1. rhombohedral CdFe2O4 [R3m, #160]: r2SCAN meta-GGA density 5.82 g/cm³, energy above competing phases 91 meV/atom, cohesive energy 4.58 eV/atom [observed: CdFe2O4 (spinel, Fd-3m): density 5.76 g/cm³ (X-ray density)]
2. cubic Li2AgSn [Fm-3m, #225]: r2SCAN meta-GGA volume 17 Å³/atom [observed: volume 17.68 Å³/atom (diffraction)]
3. Cs2Li3GaO4 [Ibam]: r2SCAN meta-GGA formation energy -1.9 eV/atom
4. rhombohedral Ce7O12 [R-3, #148]: r2SCAN meta-GGA formation energy -3.7 eV/atom